Simulation summary

With HSE06 hybrid DFT, we obtain for CaRhO6Br in P312 (on the lattice of SrRhO6Br) an effective mass of electrons of 1.24 m0.
Calculations on trigonal SnHg₂STe₂ in P3m1 with DFT (PBEsol) yield a formation energy per atom of -0.17 eV atom⁻¹.
With vdW-DF-C09, we obtain for orthorhombic SbS₃ in Cmcm a N(E) within ~0.2 eV of EF of 0.536 states/eV per atom.
Calculations on MnCu7 in I4/mmm (on the lattice of MnPt7) with DFT (PBEsol) yield a N(E) within ~0.4 eV of EF of 0.447 states/eV per atom and a maximum local spin moment of 3.953 μB.
With HSE06 hybrid DFT, we obtain for Ru2CoPt4Cu in P4/mmm a magnetic moment of 1.02 μ_B/atom.
With DFT (PBEsol), we obtain for tetragonal Na₂ZnSiTe₄ in I-4 a mh* (harmonic average over directions) of 0.387 m0.
Calculations on triclinic ordered PtSe₀.₁₂₅S₀.₈₇₅ in P1 with GLLB-SC yield a computed direct band gap of 0.914 eV.
Calculations on β-tin monoselenide in Cmcm with DFT-LDA yield an average volume per atom of 25.5 Å^3/atom. In experiments on SnSe (Fm-3m), the volume is 27.27 Å³/atom (diffraction).